Au3In2Ag (C2/m); PBEsol; density: 13.50 g/cm³; mean distance to the nearest neighbour: 2.753 Å; lattice constant a: 9.567 Å; lattice constant b: 5.101 Å; lattice constant c: 5.645 Å; β of the conventional cell: 124.0 °
MgZnSi₂O₆ (R3); PBEsol; density: 4.493 g/cm³; mean distance to the nearest neighbour: 1.818 Å; lattice constant a: 4.755 Å; lattice constant c: 13.70 Å; mean distance from the Si site to its 6 nearest neighbours: 1.801 Å
RbNaO (P4/nmm); PBEsol; density: 3.072 g/cm³; mean distance to the nearest neighbour: 2.341 Å; lattice constant a: 4.576 Å; lattice constant c: 6.426 Å; mean distance from the Na site to its first shell of neighbours: 2.134 Å
Li₃Pb (Fm-3m); PBEsol; density: 5.247 g/cm³; mean distance to the nearest neighbour: 2.862 Å; lattice constant a: 6.609 Å; mean distance from the Pb site to its 8 nearest neighbours: 2.862 Å; vs observed: density = 5.06 g/cm³ (β-Li3Bi type, X-ray density, X-ray diffraction), a = 6.687 Å (295 K, X-ray diffraction)
Ge-IV; PBEsol; density: 5.786 g/cm³; mean distance to the nearest neighbour: 2.453 Å; lattice constant a: 6.935 Å; shortest distance from Ge to another atom: 2.453 Å; vs observed: density = 5846 kg/m³, or 5.846 g/cm³ (δ, cubic, metastable, decompressed from high pressure), a = 6.932 Å
ZrHfO4 (R-3m); PBEsol; density: 8.638 g/cm³; mean distance to the nearest neighbour: 2.176 Å; lattice constant a: 3.567 Å; lattice constant c: 17.47 Å; mean distance from the Hf site to its 8 nearest neighbours: 2.177 Å
In2PCl (P-6m2), at 8 GPa; rev-vdW-DF2; density: 5.812 g/cm³; mean distance to the nearest neighbour: 2.695 Å; shortest distance from In to its first shell of neighbours: 2.632 Å; longest distance from In to its first shell of neighbours: 2.759 Å; change in volume: -37.38 %
Co₂NiSi₆ (Cmcm); PBEsol; density: 5.056 g/cm³; mean distance to the nearest neighbour: 2.297 Å; lattice constant a: 5.326 Å; lattice constant b: 15.99 Å; lattice constant c: 5.322 Å
Pd₃Co₃Si₂ (Pmmm); PBEsol; density: 9.400 g/cm³; mean distance to the nearest neighbour: 2.520 Å; lattice constant a: 3.624 Å; lattice constant b: 3.654 Å; lattice constant c: 7.368 Å; mean distance from the Co site to its 12 nearest neighbours: 2.568 Å
AlB2-type TaB2 (P6/mmm); PBEsol; density: 12.39 g/cm³; mean distance to the nearest neighbour: 1.997 Å; lattice constant a: 3.088 Å; lattice constant c: 3.288 Å; mean distance from the Ta site to its 12 nearest neighbours: 2.425 Å; vs observed: density = 12.6 g/cm³ (298 K), a = 3.1, c = 3.3 Å (hexagonal)
Cu₂PbTiO₄ (I-4m2); PBE; density: 6.993 g/cm³; mean distance to the nearest neighbour: 2.103 Å; lattice constant a: 4.143 Å; lattice constant c: 12.35 Å; mean distance from the Cu site to its 4 nearest neighbours: 2.213 Å
VSnTiSe₆ (P3m1); rev-vdW-DF2; density: 5.636 g/cm³; mean distance to the nearest neighbour: 2.601 Å; lattice constant a: 3.621 Å; lattice constant c: 17.94 Å; mean distance from the Ti site to its 6 nearest neighbours: 2.578 Å
Sn₃N₄ (P31c); r2SCAN; density: 5.774 g/cm³; mean distance to the nearest neighbour: 2.031 Å; lattice constant a: 9.116 Å; lattice constant c: 6.589 Å; mean distance from the Sn site to its 4 nearest neighbours: 2.042 Å; vs observed: Sn3N4 (γ, spinel, Fd-3m): density = 7.42 g/cm³
KRbCd₂F₆ (Fm-3m); PBE; density: 4.267 g/cm³; mean distance to the nearest neighbour: 2.428 Å; lattice constant a: 8.969 Å; mean distance from the Cd site to its 6 nearest neighbours: 2.242 Å
SiGe₇ (P3m1); PBEsol; density: 4.975 g/cm³; mean distance to the nearest neighbour: 2.429 Å; lattice constant a: 3.979 Å; lattice constant c: 13.06 Å; mean distance from the Si site to its 4 nearest neighbours: 2.416 Å
Fe₅Co₄Pd (P4/mmm); PBEsol; density: 9.024 g/cm³; mean distance to the nearest neighbour: 2.439 Å; lattice constant a: 2.754 Å; lattice constant c: 15.08 Å; mean distance from the Pd site to its 8 nearest neighbours: 2.646 Å
CdBe₄Se₅ (I-4m2); PBEsol; density: 4.783 g/cm³; mean distance to the nearest neighbour: 2.273 Å; lattice constant a: 3.721 Å; lattice constant c: 27.24 Å; mean distance from the Be site to its 4 nearest neighbours: 2.242 Å
CoO (P63/mmc); PBE; density: 6.732 g/cm³; mean distance to the nearest neighbour: 2.110 Å; lattice constant a: 2.818 Å; lattice constant c: 5.376 Å; mean distance from the Co site to its 6 nearest neighbours: 2.110 Å; vs observed: CoO (cubic, Fm-3m): density = 6.45 g/cm³ (298 K)
PbZnSe₂ (R-3m); PBE; density: 7.356 g/cm³; mean distance to the nearest neighbour: 2.822 Å; lattice constant a: 4.067 Å; lattice constant c: 20.35 Å; mean distance from the Se site to its 6 nearest neighbours: 2.906 Å
rock-salt HfC (Fm-3m), +1% uniaxial strain along [001]; PBE; density: 12.53 g/cm³; mean distance to the nearest neighbour: 2.320 Å; shortest distance from Hf to its first shell of neighbours: 2.320 Å; longest distance from Hf to its first shell of neighbours: 2.347 Å; mean transverse strain: -0.165 %; vs observed: unstrained HfC (NaCl type, Fm-3m): density = 12.67 g/cm³ (X-ray density)
Ca₂TiZrO₆ (P4/mmm); PBE; density: 4.048 g/cm³; mean distance to the nearest neighbour: 2.141 Å; lattice constant a: 5.659 Å; lattice constant c: 4.039 Å; mean distance from the Ca site to its 12 nearest neighbours: 2.839 Å
Ge4SSe7 (Pm); r2SCAN+D3(BJ); density: 5.392 g/cm³; mean distance to the nearest neighbour: 2.518 Å; lattice constant a: 6.183 Å; lattice constant b: 3.571 Å; lattice constant c: 12.21 Å; β of the conventional cell: 90.07 °
InNaO (P4/mmm); PBE; density: 4.858 g/cm³; mean distance to the nearest neighbour: 2.308 Å; lattice constant a: 3.414 Å; lattice constant c: 4.510 Å; mean distance from the Na site to its 2 nearest neighbours: 2.414 Å
Rb2SiF6 (Fm-3m); PBEsol; density: 3.509 g/cm³; mean distance to the nearest neighbour: 1.996 Å; lattice constant a: 8.399 Å; mean distance from the Rb site to its 12 nearest neighbours: 2.995 Å; vs observed: density = 3.332 g/cm³ (293 K), a = 8.45 Å (K2PtCl6 type)